First-principles data

At the PET-OMAD-S (machine-learned potential) level, MgScCuSn [F$\bar{4}$3m] (on the lattice of MgScPdSn) (remark: without LO-TO splitting) shows a highest Γ-point phonon frequency of 227 cm⁻¹.
According to PET-MAD-S 1.6 (machine-learned potential), Cu$_{7}$Te [Fm$\bar{3}$m] has a Hill-averaged shear modulus G$_{H}$ of 37.14 GPa, a VRH Young's modulus of 100.8 GPa, an elastic constant C$_{11}$ of 142.5 GPa, an elastic constant C$_{12}$ of 104.2 GPa, an elastic constant C$_{44}$ of 57.75 GPa and a ν$_{VRH}$ of 0.356.
At the mBEEF level, Cs$_{3}$Br$_{2}$Cl [Cmcm] shows a mixing energy relative to CsCl and CsBr in the P63/mmc structure of 3.363 meV per atom.
According to r²SCAN+rVV10, LaYRhCu [Amm2] has a mean atomic volume of 22 Å^3/atom.
At the PBEsol level, tetragonal scheelite BiVO4 [I41/a] (remark: without LO-TO splitting) shows a highest Γ-point phonon frequency of 809 cm⁻¹. When BiVO4 (C2/c) is measured, the highest zone-centre phonon is 831 cm⁻¹ (295 K, Raman scattering).
According to PET-OMAD-S (machine-learned potential), Rb$_{2}$SeCl$_{6}$ [Fm$\bar{3}$m] has a mean atomic volume of 27 Å^3/atom. When Rb2SeCl6 (Fm-3m) is measured, the volume is 27.59 Å³/atom (diffraction).
At the PBEsol level, GaIn$_{3}$As$_{2}$PSb [Cm] shows a bulk modulus K of 56 GPa.
At the AM05 level, antiperovskite Mg3NAs [Pm-3m] shows a calculated direct gap E$_{g}$,dir of 1.501 eV.